DFT results

Formula  Space group  Case  Method  Remark  Theoretical band gap [eV]  experimental value
Sc₄SbTe₃  I4/mmm, No. 139  -  HSE06  -  0.00  -
(001) SnMgGe₂O₆ surface  C2/c, No. 15  8.0 Å thick film  HISS  -  4.10  -
Pd₂SnPbF₁₂ (palladium tin lead fluoride)  R3̄m, No. 166  -  r2SCAN0  -  3.83  -
In₂F₃ (indium fluoride)  C2/m, No. 12  (110) surface, 8.2 Å thick film  HSE06  -  2.52  -
BaCuSn₂ intermetallic  Cmcm, No. 63  -  r2SCAN  -  0.00  -
(112̄0) corundum-type vanadium trioxide surface  R3̄c, No. 167  7.2 Å thick film  HISS  doubtful  1.99  bulk V2O3 (C2/c): band gap 0.6 eV (at an unstated temperature)
LiNaPb2BrCl5  P1  -  HSE06  -  4.56  -
Sc6GeTe5  C2/m  (010) surface, 18.3 Å film  HSEsol  -  0.00  -
Sc₄Au₃In intermetallic  R3̄m, No. 166  (112̄0) surface, 9.6 Å thick film  HSE06  -  0.00  -
(010) KCNSe surface  P2₁/c, No. 14  11.2 Å thick film  HSE06  -  4.59  -
BiTeSe₄  P2/m, No. 10  -  optB86b-vdW  -  0.00  -
Ba₂ZnSb₂ (barium zinc antimonide)  Cmc2₁, No. 36  -  r2SCAN  -  0.55  -
(112̄0) PtBaTeO₆ surface  P312, No. 149  7.9 Å thick film  HSE06  doubtful: the cells may differ in a second way, such as a distortion that only some of them made, so their differences needn't come from the stated change  2.15  -
TaPt4  I4/m  -  r2SCAN-L  -  0.00  -
BiSrSe₂F  P4/nmm, No. 129  atomically thin sheet, 2-layer-thick film  r2SCAN+D3(BJ)  -  0.61  -
Cr₂CoB₂ (chromium cobalt boride)  P4/mbm, No. 127  (101) surface, 7.8 Å thick film  HSE06  -  0.00  -